Formula & Space group & System & Functional & Remark & Result & lab value \\
\hline
rhombohedral Ni$_3$Pt$_3$Ir & R$\bar{3}$ & (10$\bar{1}$1) face, t$_{film}$ = 11.0 Å & PBEsol & - & average DOS within approximately ±0.2 eV of the Fermi level 1.706 states/eV per atom; electron spin polarization in an energy window around E$_F$ -20.23 %; largest single-site spin moment (m$_{max}$) 0.631 μ_B & - \\
tetragonal Mo$_4$Ta$_5$Hf & P4/mmm & (101) face, t$_{film}$ = 9.5 Å & r2SCAN+SOC & - & average DOS within approximately ±0.2 eV of the Fermi level 0.990 states/eV per atom & - \\
tetragonal Co$_3$W & I4/mmm & (100) face, t$_{film}$ = 8.9 Å & r²SCAN & doubtful & average DOS within approximately ±0.2 eV of the Fermi level 0.677 states/eV per atom; electron spin polarization in an energy window around E$_F$ -25.67 %; largest single-site spin moment (m$_{max}$) 1.921 μ_B & - \\
rhombohedral ZnNiPdBa & R3m & - & r2SCAN+rVV10 & - & average DOS within approximately ±0.2 eV of the Fermi level 0.511 states/eV per atom; average electron speed at the Fermi level 5.472 10⁵ m/s & - \\
rhombohedral Ag$_3$Sc$_2$Mg$_2$ & R$\bar{3}$m & (0001) face, t$_{film}$ = 14.2 Å & PBEsol & - & average DOS within approximately ±0.2 eV of the Fermi level 0.711 states/eV per atom & - \\
tetragonal AlZn$_3$Ca & I4mm & - & r²SCAN & - & average DOS within approximately ±0.2 eV of the Fermi level 0.389 states/eV per atom & - \\
VPdTe4 & Cm & sheet, 2 layers & MS0 & - & average DOS within approximately ±0.2 eV of the Fermi level 0.377 states/eV per atom; electron spin polarization in an energy window around E$_F$ -9.02 %; largest single-site spin moment (m$_{max}$) 1.453 μ_B & - \\
orthorhombic Ga$_2$CrSb$_2$ & Ibam & - & TASK & - & average DOS within approximately ±0.2 eV of the Fermi level 0.280 states/eV per atom; electron spin polarization in an energy window around E$_F$ 8.78 %; largest single-site spin moment (m$_{max}$) 3.396 μ_B & Ga2CrSb2 (orthorhombic Iba2): ordered moment 1.5 μB (ceramic, for Cr, SQUID magnetometry) \\
trigonal Ag$_2$Pd$_7$ & P$\bar{3}$1m & (10$\bar{1}$1) face, t$_{film}$ = 10.6 Å & EV93 & - & average DOS within approximately ±0.2 eV of the Fermi level 1.472 states/eV per atom & - \\
tetragonal U$_2$SbN$_2$ & I4/mmm & - & PBEsol+D3(BJ)-ATM & - & average DOS within approximately ±0.2 eV of the Fermi level 1.569 states/eV per atom; electron spin polarization in an energy window around E$_F$ 96.77 %; largest single-site spin moment (m$_{max}$) 1.141 μ_B & - \\
hexagonal W$_2$N$_3$ & P6$_3$/mmc & nanosheet, N = 3 layers & r2SCAN+rVV10 & - & average DOS within approximately ±0.2 eV of the Fermi level 0.358 states/eV per atom & - \\
rhombohedral NiFe$_2$Mn & R$\bar{3}$m & - & HISS & - & average DOS within approximately ±0.2 eV of the Fermi level 0.354 states/eV per atom; electron spin polarization in an energy window around E$_F$ -48.94 %; largest single-site spin moment (m$_{max}$) 3.587 μ_B & - \\